chalcopyrite copper aluminum disulfide(110) slab (I-42d, No. 122), 7.4 Å thick by DFT-PBEsol => theoretical bandgap 1.69 eV; vs measured: bulk CuAlS2 (I-42d): band gap = 3.5 eV (optical absorption and thermoreflectance)
trigonal antimony triiodide, two-dimensional (2D) nanosheet, 2 ML by HSE06@PBE => theoretical bandgap 2.73 eV; vs measured: bulk SbI3 (R-3): band gap = 2.1 eV (single crystal, 295 K, optical absorption)
nitinol (TiNi) (P4/mmm, No. 123) by DFT-PBEsol => theoretical bandgap 0.00 eV; vs measured: TiNi (austenite, Pm-3m): band gap = 0 eV (metallic, no gap)
In2GaAsSb2(010) slab (Imm2, No. 44), 20.2 Å thick by DFT-PBE (remark: doubtful: the gap is so narrow that the bands may be crossed or inverted) => theoretical bandgap 0.05 eV
Hf2PbSiO8 (I-4m2, No. 119) by HSE06@PBE => theoretical bandgap 3.82 eV
InAl3O6 (R3) by PBE+D3(BJ) => theoretical bandgap 3.43 eV
paraguanajuatite (bismuth selenide), two-dimensional (2D) nanosheet, 1-layer-thick film by PBE0@PBE => theoretical bandgap 2.03 eV; vs measured: Bi2Se3 (tetradymite-type layered, R-3m): optical gap = 0.58 eV (few layers, film, 4 layers, optical absorption)
zinc-blende ZnS (F-43m) by GLLB-SC => theoretical bandgap 3.75 eV; vs measured: band gap = 3.8 eV (cubic, single crystal)
IrCu (P4/mmm), (110) surface, 11.3 Å film by DFT-r2SCAN => theoretical bandgap 0.00 eV
In2Ga3AlSb5As (Cm, No. 8) by r²SCAN+D4 => theoretical bandgap 0.15 eV
strontianite (strontium carbonate), (001)-oriented surface, 12.8 Å thick by PBE+D3 (remark: doubtful) => theoretical bandgap 4.33 eV
ScAl3O6 (P-3m1), (10-10) surface, 5.4 Å film by DFT-PBEsol => theoretical bandgap 3.02 eV
Si3Ge2C (Pm, No. 6) by GFN1-xTB (tight binding) => theoretical bandgap 0.00 eV
cobalt zirconium silicide Co2ZrSi2 (I4/mmm, No. 139), (100)-oriented surface, 3.7 Å thick by DFT (LDA) => theoretical bandgap 0.00 eV
4H-Cu (P63/mmc), (0001) surface, 4.2 Å film by PBE+D3 => theoretical bandgap 0.00 eV; vs measured: bulk Cu (Fm-3m): band gap = 0 eV (a metal, no gap)
4H-strontium manganite by WC (remark: not the ground state) => theoretical bandgap 0.46 eV; vs measured: SrMnO3 (4H hexagonal perovskite, P63/mmc): band gap = 2.5 eV (film, UV-Vis transmission)
ordered Sc0.6In0.4N(100) slab (C2/m, No. 12), 4.7 Å thick by rev-vdW-DF2 => theoretical bandgap 0.00 eV
ordered MoS0.25Se1.75 (Cm, No. 8) by HSE06@PBE => theoretical bandgap 1.29 eV
CaF2 (Fm-3m), (111) surface, 15.7 Å film by DFT-r2SCAN => theoretical bandgap 7.66 eV; vs measured: bulk CaF2 (Fm-3m): band gap = 12.0 eV
ε-indium monoselenide, two-dimensional (2D) nanosheet, 1-layer-thick film by HSE06@PBE => theoretical bandgap 2.33 eV; vs measured: InSe (P-6m2): optical gap = 2.84 eV (film, 1 layer, 300 K, photoluminescence)
ordered FeTe0.5Se0.5(11-20) slab (R-3m, No. 166), 5.5 Å thick by DFT-PBEsol (remark: doubtful) => theoretical bandgap 0.00 eV
CuAu-ordered copper gallium diselenide by HSEsol => theoretical bandgap 0.89 eV; vs measured: CuGaSe2 (chalcopyrite, I-42d): band gap = 1.68 eV
ordered Mg0.2Cd0.8S0.2Se0.8 (Imm2, No. 44) by PBE+D3 => theoretical bandgap 1.10 eV
SnPt2S2Te4, two-dimensional (2D) nanosheet by LAK => theoretical bandgap 1.37 eV